Relaxed structures from a DFT study of Cu on Y's site in Y3Al5O12 (Ia-3d)

They can include metastable forms and reference structures, such as a clean host or a free molecule. Learned potentials proposed many of the starting structures, and made any amorphous part.

A periodic cell (Al40CuO96Y23, charge -1, atomic moments summing to 1 μB), relaxed in r2SCAN with forces of up to 0.12 eV/Å left:
160
Lattice="0 0 -12.0104 0 12.0104 0 12.0104 0 0" pbc="T T T"
Y 2.971 1.479 -12.008
Al 9.003 1.496 -12.007
Al 3.003 4.49 -12.008
Y 9.02 4.496 -11.998
Al 0.002 5.992 -11.996
Al 9.004 7.503 -12.007
Y 9.014 10.509 -12.004
Al 12.008 12.003 -12.007
O 11.382 10.21 -11.663
O 5.389 1.775 -11.635
O 6.598 4.209 -11.633
O 0.607 7.794 -11.644
O 1.78 11.583 -11.536
O 7.786 0.362 -11.409
O 4.217 5.629 -11.403
O 10.221 6.377 -11.399
O 9.608 2.624 -10.794
O 2.406 3.356 -10.803
O 8.408 8.641 -10.793
O 3.617 9.37 -10.813
Y 0.026 2.922 -10.465
Al 5.999 2.985 -10.506
Y 6.008 9.012 -10.515
Al 12.001 9.016 -10.525
O 11.71 0.586 -10.24
O 0.375 5.411 -10.219
O 6.374 6.612 -10.227
O 5.617 11.411 -10.218
O 3.231 1.126 -9.632
O 8.632 4.789 -9.621
O 2.628 7.226 -9.618
O 9.41 10.807 -9.61
O 7.223 2.389 -9.375
O 4.765 3.547 -9.376
O 10.81 8.412 -9.375
O 1.236 9.65 -9.434
Cu 1.801 11.612 -9.435
Al 4.46 0.006 -9.009
Al 2.945 2.973 -8.989
Al 9.014 2.994 -9.008
Al 1.502 6.001 -8.999
Y 4.502 6 -9.008
Al 7.509 6.006 -9.014
Y 10.519 5.999 -9.004
Al 3.006 8.993 -9.013
Al 9.021 9.02 -9.008
Y 7.528 12.009 -9.013
Al 10.619 12.004 -8.995
O 1.203 2.585 -8.615
O 10.765 3.624 -8.626
O 4.791 8.407 -8.644
O 7.223 9.617 -8.65
O 9.412 1.206 -8.417
O 2.669 4.821 -8.391
O 8.643 7.219 -8.411
O 3.341 10.78 -8.412
O 5.615 0.609 -7.807
O 6.368 5.398 -7.803
O 0.367 6.598 -7.788
O 11.6 11.339 -7.72
Y 5.99 2.99 -7.507
Al 11.99 3.031 -7.489
Al 6.009 9.016 -7.514
Y 0 9.091 -7.511
O 3.606 2.627 -7.214
O 8.393 3.366 -7.222
O 2.381 8.639 -7.237
O 9.586 9.367 -7.216
O 10.213 5.635 -6.606
O 4.217 6.388 -6.608
O 7.79 11.648 -6.618
O 1.774 0.38 -6.444
O 11.381 1.807 -6.365
O 6.607 7.795 -6.385
O 5.398 10.23 -6.391
O 0.587 4.235 -6.339
Al 0.014 0.009 -6.033
Al 5.998 0.004 -6.013
Al 2.995 1.509 -5.986
Y 9.023 1.499 -6.014
Y 2.994 4.511 -6.018
Al 8.998 4.5 -6.007
Al 5.998 6.007 -6.01
Al 12.004 6.018 -6.003
Al 2.995 7.522 -6.013
Y 9.007 7.51 -6.01
Y 2.95 10.55 -6.032
Al 9.007 10.515 -6.006
O 11.391 7.801 -5.651
O 6.608 1.789 -5.638
O 5.398 4.219 -5.64
O 0.607 10.212 -5.6
O 4.234 0.38 -5.395
O 7.783 5.636 -5.407
O 1.787 6.386 -5.398
O 10.207 11.645 -5.373
O 2.404 2.664 -4.78
O 9.602 3.376 -4.787
O 3.599 8.652 -4.799
O 8.397 9.378 -4.791
Al 6.002 3.004 -4.507
Y 12.008 2.993 -4.492
Y 5.994 9.014 -4.517
Al 11.999 8.994 -4.502
O 0.329 0.63 -4.189
O 11.636 5.416 -4.209
O 5.635 6.611 -4.221
O 6.376 11.401 -4.222
O 8.629 1.22 -3.601
O 3.369 4.794 -3.605
O 9.371 7.216 -3.606
O 2.626 10.796 -3.595
O 4.791 2.4 -3.371
O 7.214 3.611 -3.369
O 1.207 8.386 -3.375
O 10.784 9.595 -3.369
Al 1.484 0.002 -3.01
Y 4.495 0.004 -3.015
Y 10.501 0 -3.007
Al 2.999 3.006 -3.002
Al 9.002 3.003 -3
Y 1.499 6.002 -3.003
Al 4.504 6.003 -3.008
Y 7.502 6.004 -3.005
Al 10.505 6.007 -2.993
Al 2.998 9.003 -3.019
Al 9 9.006 -3.003
Al 7.503 12.008 -3.004
O 10.783 2.413 -2.62
O 1.209 3.614 -2.622
O 7.214 8.398 -2.64
O 4.79 9.61 -2.64
O 2.625 1.215 -2.41
O 9.37 4.792 -2.391
O 3.372 7.215 -2.408
O 8.629 10.79 -2.396
O 6.372 0.606 -1.79
O 5.634 5.399 -1.788
O 11.639 6.601 -1.776
O 0.346 11.387 -1.807
Y 5.996 2.995 -1.496
Al 12.004 3.009 -1.488
Y -0.001 9.004 -1.51
Al 6.003 9.004 -1.507
O 8.394 2.633 -1.209
O 3.607 3.363 -1.217
O 9.603 8.631 -1.216
O 2.406 9.343 -1.237
O 10.217 0.369 -0.605
O 1.791 5.629 -0.604
O 7.791 6.367 -0.599
O 4.231 11.634 -0.624
O 0.613 1.779 -0.389
O 5.4 7.788 -0.375
O 6.605 10.217 -0.371
O 11.402 4.212 -0.347
Al 3.032 10.48 -0.051
Al 6.005 5.999 0
Y 3.001 7.493 -0.007
Al 5.998 12.006 0.001

A periodic cell (Al20CuO48Y11, charge -1, atomic moments summing to 1 μB), relaxed in r2SCAN with forces of up to 0.16 eV/Å left:
80
Lattice="6.0052 6.0052 -6.0052 6.0052 6.0052 6.0052 6.0052 -6.0052 -6.0052" pbc="T T T"
O 11.637 0.666 -10.31
Al 10.616 0.016 -9.054
Al 9.015 -2.991 -9.016
Al 14.978 2.989 -9.011
O 13.212 2.422 -8.62
O 9.414 1.197 -8.434
Al 11.989 3.015 -7.511
O 8.411 3.332 -7.254
O 7.786 -0.382 -6.628
O 6.606 -4.204 -6.437
O 11.389 1.802 -6.379
O 12.604 4.222 -6.376
Al 8.999 4.491 -6.05
Al 9.006 -1.517 -6.029
Y 9.007 1.488 -6.028
Y 15.024 4.509 -6.016
Al 6.022 5.996 -6.01
O 6.589 1.771 -5.694
O 7.778 5.622 -5.593
O 10.241 -0.385 -5.471
O 13.795 6.365 -5.403
O 8.393 -2.644 -4.811
O 14.413 2.675 -4.785
O 9.602 3.373 -4.821
Y 6.003 -3.062 -4.523
Al 5.985 2.97 -4.538
Y 11.99 3.012 -4.512
O 6.374 -0.602 -4.234
O 12.343 0.623 -4.208
O 11.594 5.407 -4.222
O 8.672 1.174 -3.646
O 15.429 4.804 -3.597
O 9.232 7.174 -3.576
O 4.764 2.381 -3.396
O 7.209 3.413 -3.411
O 13.216 8.39 -3.396
Y 4.496 -0.003 -3.021
Al 7.505 -0.001 -3.024
Y 10.503 -0.013 -3.02
Al 8.959 3.024 -3.034
Al 10.418 5.976 -3.011
Y 13.517 6.004 -3.015
O 4.785 -2.398 -2.656
O 10.766 2.449 -2.653
O 13.22 3.629 -2.652
Cu 7.6 6.285 -2.746
O 8.63 -1.225 -2.411
O 2.617 1.215 -2.418
O 9.248 4.814 -2.388
O 5.834 5.478 -1.872
O 6.379 0.6 -1.804
O 11.599 6.581 -1.822
Y 6.041 3.035 -1.556
Al 11.994 3.026 -1.526
Y 12 9.004 -1.531
O 8.393 2.617 -1.22
O 3.616 3.369 -1.237
O 9.608 8.637 -1.217
O 4.228 -0.388 -0.638
O 10.211 0.367 -0.639
O 7.797 6.417 -0.459
O 11.389 4.218 -0.379
Al 5.987 0.001 -0.013
Y 2.956 1.457 -0.009
Al 9.007 1.499 -0.009
Y 8.975 4.522 -0.042
Al 6.034 6.024 -0.025
Al 11.997 5.994 -0.022
Al 9.029 7.53 0.035
O 5.38 1.773 0.348
O 11.387 10.206 0.349
O 6.596 4.213 0.355
O 10.237 6.378 0.605
O 9.591 2.648 1.196
Al 5.992 2.984 1.47
O 8.624 4.79 2.392
O 4.759 3.555 2.602
Al 9.009 2.991 2.978
Al 7.488 6.003 2.992
O 6.331 5.366 4.168

A periodic cell (Al40CuO96Y23, charge -1, atomic moments summing to 1 μB), relaxed in r2SCAN with forces of up to 0.12 eV/Å left:
160
Lattice="0 0 -12.0104 0 12.0104 0 12.0104 0 0" pbc="T T T"
Y 2.949 1.455 -11.98
Al 9.006 1.495 -12.009
Al 3.002 4.484 -12
Y 9.01 4.5 -12.006
Al 6.003 6.001 -12.007
Y 2.999 7.493 -12.002
Y 9.024 10.509 -12.008
Al 0.022 12.002 -11.995
Al 5.991 12.004 -11.999
O 0.593 7.777 -11.68
O 11.388 10.206 -11.654
O 5.384 1.774 -11.618
O 6.606 4.209 -11.63
O 1.777 11.617 -11.567
O 7.788 0.361 -11.396
O 4.223 5.619 -11.407
O 10.216 6.376 -11.409
O 9.593 2.638 -10.798
O 2.392 3.36 -10.78
O 8.404 8.647 -10.796
O 3.618 9.37 -10.808
Y 0.01 2.944 -10.498
Al 6.004 2.988 -10.5
Y 5.992 9.014 -10.509
Al 12 8.981 -10.531
O 11.646 0.668 -10.289
O 0.371 5.412 -10.226
O 6.374 6.61 -10.219
O 5.599 11.41 -10.204
O 8.64 4.795 -9.612
O 2.671 7.186 -9.628
O 9.424 10.811 -9.599
O 3.226 1.165 -9.546
O 7.226 2.391 -9.366
O 4.775 3.565 -9.37
O 10.777 8.389 -9.392
O 1.218 9.431 -9.408
Y 7.515 0.001 -9.005
Al 10.616 0.021 -9.04
Al 2.973 2.994 -8.982
Al 9.018 2.998 -9.009
Al 1.508 6.007 -9.013
Y 4.505 6.002 -9.008
Al 7.511 6.009 -9.004
Y 10.517 6.012 -9.012
Al 2.968 9.026 -9.021
Al 9.025 9.02 -9.013
Al 4.422 11.982 -8.988
Cu 1.576 0.277 -8.742
O 1.207 2.441 -8.593
O 10.789 3.618 -8.639
O 4.786 8.424 -8.639
O 7.231 9.622 -8.644
O 9.418 1.205 -8.408
O 2.638 4.792 -8.39
O 8.636 7.227 -8.396
O 3.284 10.796 -8.367
O 11.836 11.489 -7.86
O 5.604 0.598 -7.801
O 6.376 5.396 -7.793
O 0.376 6.604 -7.797
Y 0.051 9.053 -7.556
Y 6.001 2.991 -7.501
Al 11.991 3.025 -7.491
Al 6.008 9.017 -7.512
O 3.618 2.645 -7.195
O 8.409 3.37 -7.223
O 2.397 8.624 -7.211
O 9.634 9.401 -7.233
O 10.222 5.639 -6.615
O 4.224 6.377 -6.604
O 7.79 11.651 -6.614
O 1.805 0.418 -6.471
O 11.394 1.811 -6.358
O 0.603 4.231 -6.36
O 6.61 7.797 -6.381
O 5.407 10.229 -6.379
Al 0.04 0.03 -6.014
Al 6.002 0.002 -6.006
Al 3.037 1.524 -5.956
Y 9.02 1.506 -6.018
Y 3.003 4.516 -5.998
Al 9.007 4.509 -6.01
Al 0.003 6.019 -6.012
Al 6.009 6.008 -6.005
Al 3.011 7.513 -5.998
Y 9.024 7.518 -6.02
Y 2.982 10.533 -6.04
Al 9.013 10.519 -6.019
O 11.408 7.799 -5.658
O 6.613 1.79 -5.638
O 5.407 4.22 -5.631
O 0.605 10.235 -5.644
O 10.244 11.648 -5.45
O 4.244 0.375 -5.378
O 7.796 5.645 -5.406
O 1.794 6.381 -5.393
O 2.41 2.666 -4.767
O 9.607 3.379 -4.792
O 3.615 8.65 -4.79
O 8.408 9.385 -4.803
Y 0.004 3.011 -4.495
Al 6.009 3.003 -4.5
Y 6.001 9.016 -4.51
Al 12.008 9.013 -4.526
O 0.348 0.626 -4.198
O 11.641 5.41 -4.224
O 5.639 6.61 -4.216
O 6.381 11.402 -4.214
O 8.639 1.215 -3.614
O 3.375 4.795 -3.596
O 9.376 7.222 -3.616
O 2.628 10.796 -3.597
O 4.795 2.4 -3.367
O 7.219 3.608 -3.366
O 1.212 8.402 -3.392
O 10.789 9.609 -3.391
Al 1.491 0 -2.999
Al 7.507 0.003 -2.999
Y 10.507 0.002 -3.003
Al 3.002 3.007 -2.987
Al 9.005 3.005 -3.004
Y 1.502 6.006 -3.004
Al 4.507 6.006 -2.998
Y 7.507 6.007 -3.003
Al 10.508 6.007 -3.01
Al 3.003 9.007 -3.009
Al 9.009 9.01 -3.009
Y 4.5 12.006 -2.995
O 10.787 2.415 -2.636
O 1.21 3.624 -2.63
O 7.222 8.404 -2.638
O 4.795 9.611 -2.634
O 2.63 1.215 -2.406
O 9.375 4.795 -2.4
O 3.37 7.217 -2.405
O 8.637 10.793 -2.401
O 6.379 0.611 -1.781
O 5.639 5.397 -1.786
O 11.642 6.598 -1.796
O 0.334 11.385 -1.817
Y 5.995 2.993 -1.488
Al 12.002 3.017 -1.503
Y 0.003 9.016 -1.519
Al 6.008 9.007 -1.5
O 8.401 2.631 -1.215
O 3.603 3.355 -1.207
O 9.609 8.634 -1.222
O 2.405 9.344 -1.228
O 10.214 0.368 -0.622
O 1.791 5.618 -0.605
O 7.788 6.372 -0.6
O 4.232 11.628 -0.612
O 0.611 1.8 -0.403
O 11.395 4.215 -0.357
O 5.403 7.788 -0.371
O 6.609 10.221 -0.363
Al 12.009 5.995 -0.003
Al 9.003 7.51 -0.001
Al 3.003 10.493 -0.021

A periodic cell (Al20CuO48Y11, charge -1, atomic moments summing to 1 μB), relaxed in r2SCAN with forces of up to 0.13 eV/Å left:
80
Lattice="6.0052 6.0052 -6.0052 6.0052 6.0052 6.0052 6.0052 -6.0052 -6.0052" pbc="T T T"
O 11.783 0.621 -10.196
Al 10.619 0.002 -9.017
Al 9.021 2.991 -9.017
Al 14.972 2.989 -8.993
O 13.22 2.566 -8.613
O 9.428 1.193 -8.424
Al 11.995 3.04 -7.49
O 8.417 3.33 -7.242
O 7.793 -0.375 -6.627
O 6.607 -4.205 -6.396
O 11.402 1.799 -6.378
O 12.605 4.235 -6.338
Al 9.017 -1.51 -6.028
Y 9.02 1.491 -6.014
Al 9.024 4.483 -6.045
Y 15.025 4.513 -6.002
Al 6.048 5.99 -5.993
Al 11.999 6.01 -5.998
O 6.599 1.768 -5.68
O 7.8 5.611 -5.587
O 10.251 -0.381 -5.458
O 13.797 6.376 -5.388
O 8.412 -2.624 -4.804
O 14.422 2.672 -4.775
O 9.62 3.372 -4.805
Y 6.039 -3.022 -4.483
Al 5.993 2.965 -4.526
Y 12 3.008 -4.499
O 6.39 -0.598 -4.223
O 12.351 0.627 -4.195
O 11.592 5.418 -4.2
O 8.674 1.186 -3.636
O 15.435 4.81 -3.593
O 9.212 7.169 -3.605
O 4.773 2.38 -3.386
O 7.216 3.425 -3.399
O 13.228 8.388 -3.379
Y 4.507 -0.001 -3.006
Al 7.52 0 -3.006
Y 10.51 -0.001 -3.006
Al 3.017 3.013 -3.001
Al 8.968 3.016 -3.021
Al 10.404 5.998 -3.003
Y 13.515 6.005 -3.006
Cu 7.51 6.056 -2.955
O 4.774 -2.383 -2.628
O 10.773 2.445 -2.628
O 13.229 3.623 -2.635
O 8.671 -1.19 -2.378
O 2.622 1.217 -2.409
O 9.237 4.82 -2.384
O 6.39 0.596 -1.788
O 5.803 5.403 -1.84
O 11.593 6.591 -1.812
Y 6.043 3.015 -1.533
Al 12.004 3.022 -1.502
Y 12.002 9.001 -1.514
O 8.409 2.615 -1.205
O 3.625 3.373 -1.232
O 9.619 8.637 -1.206
O 4.238 -0.381 -0.625
O 10.248 0.377 -0.561
O 11.395 4.228 -0.372
O 7.802 6.402 -0.437
Y 2.967 1.472 0.009
Al 9.017 1.504 0.017
Y 8.977 4.525 -0.019
Al 6.049 6.022 -0.017
Al 12 5.998 -0.013
Al 9.027 7.526 0.035
O 5.386 1.773 0.369
O 6.604 4.205 0.378
O 11.401 10.209 0.366
O 10.243 6.381 0.618
O 9.626 2.632 1.223
Al 5.999 2.982 1.492
O 8.627 4.787 2.403
O 4.764 3.55 2.62
Al 7.496 6.004 3.001
O 6.341 5.374 4.185

A periodic cell (Al40CuO96Y23, charge -1, atomic moments summing to 1 μB), relaxed in r2SCAN with forces of up to 0.14 eV/Å left:
160
Lattice="0 0 -12.0104 0 12.0104 0 12.0104 0 0" pbc="T T T"
Y 2.947 1.454 -11.972
Al 9.004 1.493 -12.006
Al 3.002 4.48 -12.006
Y 9.012 4.498 -12.003
Y 2.995 7.492 -12.004
Y 9.022 10.51 -12.008
Al 0.028 11.998 -11.996
Al 5.988 12.002 -12
O 0.594 7.775 -11.68
O 5.381 1.772 -11.619
O 6.604 4.204 -11.633
O 11.388 10.208 -11.65
O 1.78 11.611 -11.585
O 7.783 0.361 -11.396
O 4.223 5.616 -11.411
O 10.216 6.372 -11.409
O 9.598 2.629 -10.793
O 2.394 3.361 -10.783
O 8.403 8.643 -10.798
O 3.623 9.368 -10.81
Y 0.02 2.956 -10.495
Al 6.001 2.986 -10.501
Y 5.989 9.01 -10.507
Al 12.002 8.98 -10.531
O 11.69 0.653 -10.256
O 0.372 5.409 -10.225
O 6.373 6.606 -10.223
O 5.592 11.412 -10.205
O 8.633 4.793 -9.615
O 2.671 7.183 -9.634
O 9.419 10.813 -9.605
O 3.193 1.153 -9.539
O 7.223 2.391 -9.368
O 4.77 3.555 -9.371
O 10.777 8.39 -9.392
O 1.22 9.432 -9.407
Y 7.506 0 -9.007
Al 10.605 0.019 -9.037
Al 2.965 2.993 -8.98
Al 9.014 2.998 -9.007
Al 1.509 6.006 -9.011
Y 4.504 6.003 -9.007
Al 7.505 6.006 -9.006
Y 10.514 6.01 -9.014
Al 2.973 9.022 -9.02
Al 9.023 9.018 -9.016
Al 4.406 11.982 -8.989
Cu 1.5 0.243 -8.765
O 1.201 2.499 -8.591
O 10.778 3.623 -8.637
O 4.791 8.405 -8.64
O 7.228 9.621 -8.646
O 9.413 1.203 -8.408
O 2.648 4.802 -8.385
O 8.632 7.224 -8.398
O 3.321 10.762 -8.355
O 11.819 11.479 -7.855
O 5.598 0.599 -7.804
O 6.373 5.392 -7.794
O 0.372 6.602 -7.796
Y 0.053 9.046 -7.553
Y 5.994 2.989 -7.505
Al 11.983 3.04 -7.486
Al 6.007 9.012 -7.515
O 3.619 2.644 -7.197
O 8.404 3.369 -7.221
O 2.392 8.614 -7.211
O 9.63 9.399 -7.236
O 10.219 5.638 -6.613
O 4.224 6.374 -6.598
O 7.788 11.65 -6.616
O 1.8 0.416 -6.509
O 11.393 1.81 -6.364
O 0.596 4.237 -6.35
O 6.61 7.794 -6.38
O 5.413 10.225 -6.378
Y 2.98 10.523 -6.052
Al 0.036 0.028 -6.015
Al 5.997 0 -6.009
Al 3.028 1.521 -5.968
Y 9.018 1.503 -6.018
Y 2.998 4.51 -5.999
Al 9.005 4.507 -6.009
Al 0.001 6.02 -6.008
Al 6.007 6.005 -6.005
Al 3.009 7.51 -5.996
Y 9.021 7.515 -6.021
Al 9.011 10.517 -6.021
O 11.406 7.799 -5.658
O 6.607 1.786 -5.638
O 5.406 4.216 -5.631
O 0.606 10.235 -5.647
O 10.241 11.647 -5.452
O 4.234 0.37 -5.385
O 7.793 5.641 -5.405
O 1.793 6.378 -5.39
O 2.405 2.657 -4.771
O 9.605 3.376 -4.791
O 3.617 8.65 -4.793
O 8.407 9.385 -4.803
Y 0.003 3.009 -4.497
Al 6.006 2.999 -4.5
Y 5.998 9.015 -4.51
Al 12.009 9.012 -4.527
O 0.352 0.623 -4.206
O 11.637 5.41 -4.22
O 5.638 6.607 -4.216
O 6.377 11.402 -4.214
O 8.637 1.213 -3.615
O 3.374 4.787 -3.598
O 9.373 7.221 -3.615
O 2.629 10.793 -3.598
O 4.792 2.395 -3.369
O 7.218 3.603 -3.366
O 1.21 8.4 -3.392
O 10.788 9.607 -3.391
Al 7.504 0.001 -3
Y 10.507 0 -3.005
Al 3 3 -2.988
Al 9.004 3.002 -3.003
Y 1.5 6.003 -3.004
Al 4.505 6 -3.001
Y 7.506 6.003 -3.004
Al 10.506 6.007 -3.007
Al 3.002 9.004 -3.012
Al 9.008 9.008 -3.01
Al 1.491 12.007 -3.002
Y 4.497 12.004 -2.997
O 10.787 2.409 -2.634
O 1.208 3.617 -2.63
O 7.221 8.405 -2.639
O 4.794 9.609 -2.635
O 2.628 1.211 -2.406
O 9.373 4.792 -2.4
O 3.37 7.212 -2.41
O 8.637 10.794 -2.401
O 6.378 0.609 -1.783
O 5.638 5.392 -1.787
O 11.64 6.598 -1.795
O 0.33 11.384 -1.824
Y 5.991 2.987 -1.492
Al 12.002 3.012 -1.498
Y 0.005 9.014 -1.515
Al 6.007 9.005 -1.501
O 8.401 2.627 -1.214
O 3.605 3.35 -1.209
O 9.607 8.634 -1.222
O 2.406 9.338 -1.232
O 10.22 0.367 -0.603
O 1.79 5.616 -0.607
O 7.789 6.368 -0.603
O 4.234 11.626 -0.617
O 0.608 1.796 -0.394
O 11.394 4.214 -0.358
O 5.404 7.785 -0.373
O 6.607 10.219 -0.364
Al 6.003 5.997 0.001
Al 12.009 5.995 -0.004
Al 9.004 7.506 -0.002
Al 3.008 10.487 -0.027

A periodic cell (Al40CuO96Y23, charge +1, atomic moments summing to 0.9 μB), relaxed in r2SCAN with forces of up to 0.10 eV/Å left:
160
Lattice="0 0 -12.0104 0 12.0104 0 12.0104 0 0" pbc="T T T"
Y 2.979 1.461 -11.955
Al 9.016 1.502 -11.978
Al 3.01 4.489 -12.005
Y 9.005 4.504 -12.002
Al 6.012 6.001 -12.007
Al 9.016 7.509 -12.005
Y 9.011 10.51 -11.999
Al 6.005 12.008 -12.007
O 5.406 1.781 -11.622
O 6.626 4.214 -11.633
O 0.604 7.79 -11.65
O 11.429 10.246 -11.618
O 1.792 11.624 -11.577
O 7.793 0.367 -11.393
O 4.23 5.62 -11.403
O 10.226 6.373 -11.397
O 9.642 2.622 -10.763
O 2.389 3.378 -10.768
O 8.417 8.645 -10.787
O 3.622 9.366 -10.801
Al 6.024 2.997 -10.505
Y 0.031 3.061 -10.503
Al 0.022 9.011 -10.511
Y 6.005 9.009 -10.512
O 0.373 5.404 -10.216
O 6.381 6.614 -10.213
O 5.616 11.408 -10.215
O 11.822 0.715 -9.934
O 3.358 1.236 -9.61
O 8.65 4.796 -9.6
O 2.667 7.184 -9.618
O 9.395 10.81 -9.615
O 7.232 2.399 -9.361
O 4.805 3.606 -9.376
O 10.805 8.415 -9.375
O 1.256 9.478 -9.368
Al 4.46 0.022 -9.023
Y 7.477 0.002 -9.006
Al 3.049 3.012 -9.002
Al 9.012 3.009 -8.995
Al 1.512 6.003 -9.004
Y 4.52 5.994 -9.01
Al 7.517 6.013 -8.998
Y 10.514 6.033 -9.007
Al 2.99 8.977 -9.032
Al 9.019 9.012 -9.005
Al 10.491 12.008 -8.98
O 10.804 3.629 -8.631
O 4.788 8.423 -8.635
O 7.231 9.623 -8.637
O 1.255 2.473 -8.536
Cu 0.951 0.608 -8.437
O 9.374 1.21 -8.375
O 2.631 4.777 -8.391
O 8.647 7.233 -8.388
O 3.445 10.731 -8.352
O 5.609 0.606 -7.798
O 6.386 5.402 -7.785
O 0.382 6.607 -7.786
O 11.683 11.398 -7.779
Y 6.015 3.019 -7.495
Y 0.059 8.977 -7.527
Al 6.014 9.016 -7.508
Al 11.961 3.077 -7.447
O 3.638 2.654 -7.217
O 8.416 3.378 -7.204
O 2.412 8.628 -7.204
O 9.639 9.415 -7.225
O 1.721 0.449 -6.71
O 10.232 5.643 -6.599
O 4.228 6.373 -6.61
O 7.773 11.645 -6.606
O 11.399 1.792 -6.374
O 6.613 7.805 -6.37
O 5.375 10.23 -6.389
O 0.604 4.245 -6.334
Al 5.979 0.005 -6.015
Al 3.009 1.536 -6.026
Y 8.97 1.515 -5.983
Y 3.016 4.513 -5.982
Al 9.014 4.516 -5.987
Al 0.006 6.024 -5.983
Al 6.013 6.011 -5.997
Al 3.02 7.501 -5.993
Y 9.017 7.517 -5.999
Y 2.975 10.486 -5.983
Al 8.987 10.513 -6.005
Al 11.966 -0.001 -5.925
O 6.586 1.787 -5.635
O 5.408 4.225 -5.622
O 11.416 7.804 -5.64
O 0.607 10.249 -5.633
O 4.157 0.354 -5.424
O 7.799 5.649 -5.391
O 1.801 6.379 -5.386
O 10.211 11.649 -5.409
O 2.383 2.626 -4.794
O 9.619 3.375 -4.777
O 3.615 8.648 -4.788
O 8.398 9.386 -4.787
Al 5.998 3.004 -4.491
Y 12.006 3.023 -4.472
Y 6.003 9.01 -4.496
Al 12.007 9.015 -4.502
O 0.378 0.607 -4.225
O 11.643 5.408 -4.202
O 5.636 6.613 -4.211
O 6.349 11.415 -4.223
O 8.631 1.214 -3.612
O 3.368 4.774 -3.598
O 9.38 7.224 -3.603
O 2.627 10.786 -3.612
O 4.781 2.384 -3.37
O 7.219 3.598 -3.36
O 1.213 8.405 -3.378
O 10.788 9.622 -3.379
Al 7.493 0.002 -3.006
Y 10.491 -0.001 -2.99
Al 2.998 2.987 -2.984
Al 9.002 3.001 -2.988
Y 1.504 6.002 -2.988
Al 4.506 5.992 -2.998
Y 7.508 6.004 -2.994
Al 10.507 6.009 -2.99
Al 3.007 8.997 -2.996
Al 9.011 9.009 -2.996
Al 1.501 11.999 -3.001
Y 4.492 12.006 -2.972
O 10.791 2.374 -2.618
O 1.206 3.591 -2.617
O 7.226 8.41 -2.632
O 4.794 9.609 -2.629
O 2.616 1.205 -2.393
O 9.379 4.787 -2.388
O 3.373 7.208 -2.405
O 8.642 10.812 -2.388
O 6.377 0.611 -1.785
O 5.64 5.392 -1.783
O 11.643 6.61 -1.78
O 0.332 11.39 -1.832
Y 5.993 2.997 -1.488
Al 12 2.989 -1.481
Y 0.008 8.998 -1.502
Al 6.01 9.007 -1.495
O 8.421 2.62 -1.198
O 3.603 3.347 -1.2
O 9.622 8.648 -1.208
O 2.408 9.35 -1.227
O 1.792 5.624 -0.597
O 7.8 6.377 -0.599
O 4.244 11.63 -0.609
O 10.27 0.37 -0.491
O 11.406 4.218 -0.358
O 5.407 7.786 -0.368
O 6.622 10.22 -0.362
O 0.571 1.782 -0.323
Al 0.082 11.968 -0.053
Al 0.003 6.012 0.001
Y 3.014 7.494 -0.002
Al 3.019 10.491 -0.018

A periodic cell (Al20CuO48Y11, charge +1, atomic moments summing to 1 μB), relaxed in r2SCAN with forces of up to 0.22 eV/Å left:
80
Lattice="6.0052 6.0052 -6.0052 6.0052 6.0052 6.0052 6.0052 -6.0052 -6.0052" pbc="T T T"
O 11.804 0.56 -10.181
Al 9.022 -2.965 -8.996
Al 10.593 0.017 -8.986
O 13.282 2.607 -8.587
O 9.437 1.229 -8.408
Al 11.991 3.055 -7.464
O 8.426 3.388 -7.23
O 7.787 -0.338 -6.631
O 6.614 -4.195 -6.365
O 11.414 1.803 -6.38
O 12.602 4.264 -6.339
Al 9.008 -1.468 -6.026
Al 12.037 0.034 -6.017
Y 9.018 1.517 -6.029
Al 9.048 4.503 -6.013
Y 15.015 4.544 -5.988
O 6.6 1.803 -5.666
O 10.249 -0.343 -5.462
O 7.803 5.597 -5.375
O 13.796 6.408 -5.396
O 8.398 -2.573 -4.799
O 14.437 2.702 -4.771
O 9.635 3.374 -4.795
Al 5.948 2.988 -4.551
Y 6.035 -2.954 -4.501
Y 12.024 3.037 -4.494
O 6.378 -0.586 -4.225
O 12.365 0.64 -4.194
O 11.591 5.442 -4.199
O 9.33 7.304 -3.658
O 8.638 1.24 -3.613
O 15.429 4.833 -3.582
O 7.223 3.591 -3.459
O 4.8 2.414 -3.363
Cu 7.378 5.553 -3.376
O 13.239 8.417 -3.365
Al 3.026 -2.986 -3.011
Y 4.513 0.027 -3.002
Al 7.495 0.031 -3.008
Y 10.52 0.027 -3.007
Al 9.02 3.015 -3.02
Y 13.508 6.033 -3.003
Al 10.405 6.062 -3.015
O 4.806 -2.369 -2.63
O 10.785 2.467 -2.624
O 13.236 3.64 -2.628
O 9.159 4.884 -2.488
O 8.645 -1.173 -2.392
O 2.638 1.244 -2.398
O 5.835 5.388 -1.866
O 6.378 0.633 -1.782
O 11.584 6.615 -1.803
Y 6.015 3.016 -1.49
Al 12.021 3.035 -1.497
Y 12.019 9.029 -1.513
O 8.406 2.676 -1.229
O 3.63 3.4 -1.215
O 9.634 8.681 -1.214
O 4.209 -0.332 -0.61
O 10.239 0.411 -0.581
O 11.385 4.245 -0.381
O 7.783 6.462 -0.416
Al 5.993 0.035 0.017
Al 12.017 0.017 -0.016
Y 2.991 1.536 0.023
Al 9.005 1.541 -0.002
Y 8.976 4.56 0.001
Al 11.998 6.027 -0.018
Al 9.05 7.577 0.03
O 5.397 1.819 0.376
O 6.615 4.24 0.374
O 11.398 10.251 0.361
O 10.236 6.409 0.616
O 9.638 2.656 1.212
Al 6.019 3.025 1.506
O 8.644 4.811 2.392
O 4.808 3.653 2.631
Al 3.037 3.036 2.995
Al 7.521 6.031 3.004
O 6.389 5.431 4.225
